Q: What does PBEsol+SOC give for the As_Al defect in perovskite Ti₃AlC (25% As substitution)?
A: The density of states within about 0.4 eV of the Fermi level is 0.704 states/eV per atom.

Task: estimate the r²SCAN result for Hf substituting for Zr (8-fold site) in Zr4MnRh3 in P4/mmm (1 in 16).
Answer: density of states within about 0.4 eV of the Fermi level 0.687 states/eV per atom

Task: estimate the r²SCAN result for a neutral Y interstitial in Y6NiIn2 in P-62m (27-atom cell).
Answer: density of states within about 0.4 eV of the Fermi level 1.093 states/eV per atom

Task: estimate the HSE03 result for the HfGeN₂O (0 1 0) surface in Cc, monoclinic (12.3 Å thick).
Answer: electron affinity 2.70 eV

Task: estimate the PET-MAD-S 1.6 (machine-learned potential) result for the In_Zn defect (12-fold site) in AgCu₄Zn₈ in C2/m, monoclinic (substitution level 1/16).
Answer: substitution energy 0.41 eV

Q: What does EAM (force field) give for Cu₈Al in I4/mmm, tetragonal?
A: The shear modulus (Hill average) is 50.97 GPa, the Young's modulus (Hill average) is 136.8 GPa, the elastic constant C11 is 233.3 GPa, the elastic constant C12 is 70.65 GPa, the elastic constant C13 is 128.6 GPa and the elastic constant C33 is 175.3 GPa.

Task: estimate the PBEsol result for MgSiPAs in I212121.
Answer: volume 22.0 Å³/atom

Task: estimate the optB86b-vdW result for the Li₂PbGeSe₄ (1 0 0) surface in I4̄2m, tetragonal (3.4 Å thick) (remark: doubtful: it includes the strain energy of another functional's geometry).
Answer: surface energy 0.47 J/m2

Task: estimate the optPBE-vdW result for Zn5S3Se2 in C2.
Answer: formation energy -0.84 eV/atom

Q: What does GAM give for the post-perovskite CaIrO₃ (1 1 0) surface (12.1 Å thick)?
A: The calculated band gap is 0.00 eV.
When bulk CaIrO3 (post-perovskite, Cmcm) is measured, the band gap is 0.34 eV (resistivity).

Q: What does r²SCAN give for PrAsO₄ in I4₁/a, tetragonal?
A: The largest spin moment on one atom is 1.929 μB.

Task: estimate the r²SCAN result for Ra2ZnBi2 in Ibam (remark: doubtful: it includes the strain energy of another functional's geometry).
Answer: formation energy -0.83 eV/atom